DFT results

At the SevenNet-0 (machine-learned potential) level, MgGa2SiO6 (R3) shows an atomic volume of 9.5 Å3/atom.

At the rSCAN level, Ga3SbSe2Te4 (Pm, No. 6) shows a m_h* (harmonic average over directions) of 0.375 mₑ.

According to WC, Ti5Co4Al (P4/mmm, No. 123) (-3% biaxial strain in the (110) plane, other dimensions held) (remark: doubtful) has a total magnetic moment per atom of 0.20 Bohr magnetons per atom.

According to PBEsol, CoCu (Pm-3m, No. 221) has a calculated band gap E_g of 0.00 eV.

According to SCAN, In (indium) (P6_3/mmc, No. 194) (remark: doubtful) has a mean carrier speed at the Fermi energy of 14.25 10⁵ m/s.

At the r2SCAN level, In5GaN2As4 (Cm) (-2% biaxial strain in the (010) plane) shows a d_max from As to its first coordination shell of 2.762 Å and a strain perpendicular to the (010) plane of 2.115 %.

According to rev-vdW-DF2, ScCu3P2 (P-3m1, No. 164) (on the lattice of YCu3P2) has a mean density of states in a window of roughly ±0.2 eV centred on E_F of 0.104 states/eV per atom.

According to r2SCAN, Ca2GeSe4 (P2_1/m, No. 11) has a calculated direct band gap of 1.596 eV.

According to MACE-MPA-0+D3(BJ) (machine-learned potential), AgBGeO4 (I-4) has an elastic tensor component C44 of 24.30 GPa, an isotropic Poisson ratio (VRH) of 0.373, a longitudinal wave velocity of the polycrystalline aggregate of 5.644 km/s, a transverse wave speed c_T in a polycrystalline solid of 2.541 km/s and a Debye temperature Θ_D from the average sound velocity of 370.5 K.

At the MACE-MPA-0 (machine-learned potential) level, Hf3Pd4Si4 (Immm, No. 71) shows a Hill-averaged shear modulus G_H of 78.02 GPa, an E_Hill of 203.6 GPa, an isotropic Poisson ratio (VRH) of 0.305, a longitudinal wave velocity of the polycrystalline aggregate of 5.241 km/s, a transverse wave speed c_T in a polycrystalline solid of 2.776 km/s and a Debye temperature Θ_D from the average sound velocity of 366.5 K.

At the PBEsol level, rock-salt yttrium monoxide shows a mean density of states in a window of roughly ±0.2 eV centred on E_F of 0.391 states/eV per atom, a mean carrier speed at the Fermi energy of 8.664 10⁵ m/s, a Hill-averaged shear modulus G_H of 90.32 GPa, an E_Hill of 227.4 GPa, an elastic tensor component C11 of 349.9 GPa and an elastic tensor component C12 of 60.54 GPa.

At the HSE06 level, La2SiO5 (lanthanum oxyorthosilicate) (C2/c, No. 15) (-1.5% biaxial strain in the (001) plane) shows a calculated band gap E_g of 5.59 eV. As measured, La2SiO5 (P21/c) has an optical gap of 4.94 eV (undoped, indirect Tauc plot, diffuse reflectance).

At the BEEF-vdW level, RuIrNi3Al5 (P-1, No. 2) (P-1 order with 67% unlike pairs) (remark: doubtful: it includes the strain energy of another functional's geometry) shows a heat of formation of -0.55 eV/atom.

According to SevenNet-l3i5 (machine-learned potential), HfNi6Zn (P-6m2, No. 187) has an atomic volume of 12.1 Å3/atom.

At the r2SCAN level, Pd3Se4 (C2/m, No. 12) (-1.5% uniaxial strain along [100]) shows a length of lattice vector a of 12.66 Å, a unit cell dimension b of 3.853 Å, a length of lattice vector c of 6.410 Å, a ρ_calc of 7.686 g/cm^3, an avg. NN distance r_NN of 2.548 Å and a shortest Pd–neighbor distance in the first coordination shell of 2.533 Å.

According to r2SCAN, TiCo3Pd5 (Imm2) has a heat of formation of -0.21 eV/atom.

At the PBEsol level, CsCuBr3 (I4/mmm) (+0.8% uniaxial strain along [001]) shows an atomic volume of 29.3 Å3/atom. In experiments on unstrained CsCuBr3 (C2221), the volume is 30.98 Å³/atom (diffraction).

At the MS0 level, ZrN (zirconium nitride) (P-62m, No. 189) shows a heat of formation of -1.53 eV/atom. Experiment gives ZrN (B1, Fm-3m) a formation enthalpy of -365.5 kJ/mol.

According to PBEsol, Nd2FeCoO6 (P4/mmm, No. 123) has a total magnetic moment per atom of 1.04 Bohr magnetons per atom.

At the PET-OMat-S (machine-learned potential) level, PtNi2Cu3 (Amm2, No. 38) (remark: without LO-TO splitting) shows an ω_max(Γ) of 253 cm⁻¹.

At the SevenNet-l3i5 (machine-learned potential) level, Cr2Ir3 (I4/mmm, No. 139) (remark: without LO-TO splitting) shows an ω_max(Γ) of 294 cm⁻¹.

According to PBEsol, DyAgCu4 (F-43m, No. 216) (-1% biaxial strain in the (111) plane) has a total magnetic moment per atom of 0.81 Bohr magnetons per atom. Experimentally, unstrained DyAgCu4 (AuBe5 type, F-43m) has a saturation moment per atom of 1.47 μB (polycrystal, 4.2 K, extrapolated to infinite field, Faraday magnetization).

At the SOGGA level, TaRu2Co (Pmm2, No. 25) shows a heat of formation of -0.19 eV/atom.

At the PET-OMat-S (machine-learned potential) level, MnPtPd2 (P4/mmm, No. 123) shows a lowest ω_opt(Γ) (< 0 if imaginary) of 123.3 cm⁻¹.

According to r2SCAN, FeIr3Ni2 (Cmmm, No. 65) (on the lattice of FeCo3Ni2) has a mean density of states in a window of roughly ±0.2 eV centred on E_F of 0.972 states/eV per atom, a spin polarization near the Fermi level of 11.36 %, a Hill-averaged shear modulus G_H of 214.4 GPa, an E_Hill of 566.5 GPa, a maximum site-projected spin moment of 2.500 Bohr magnetons and an isotropic Poisson ratio (VRH) of 0.321.

According to GAM, ordered Cd0.25Hg0.75Te (Pmn2_1, No. 31) (-2.25% biaxial strain in the (001) plane) has a strain energy E_s of 8.004 meV/atom and a direction-averaged in-plane stress σ_ip (positive for tension) of -1.347 GPa.

According to LDA, Fe5Al3 (Cmmm, No. 65) has a longitudinal wave velocity of the polycrystalline aggregate of 7.631 km/s, a transverse wave speed c_T in a polycrystalline solid of 4.366 km/s and a Debye temperature Θ_D from the average sound velocity of 653.6 K.

At the HSE06 level, Hf2Co2Ag (P4/mbm, No. 127) shows an atomic volume of 15.9 Å3/atom.

At the PBEsol level, Hf2NbGe2 (P4/mbm, No. 127) shows an atomic volume of 17.6 Å3/atom.

According to PBEsol, Ta4Ni (I4/m, No. 87) has an elastic tensor component C33 of 270.6 GPa, an elastic tensor component C44 of 57.69 GPa, an isotropic Poisson ratio (VRH) of 0.390, a longitudinal wave velocity of the polycrystalline aggregate of 4.160 km/s, a transverse wave speed c_T in a polycrystalline solid of 1.767 km/s and a Debye temperature Θ_D from the average sound velocity of 234.2 K.

At the HSE12s level, CH2N4 (P1, No. 1) shows a calculated band gap E_g of 6.53 eV.

At the PBEsol level, Mg2Hg2SSe3 (P3m1, No. 156) (on the lattice of Mg2Cd2SSe3) shows a compression modulus of 55 GPa.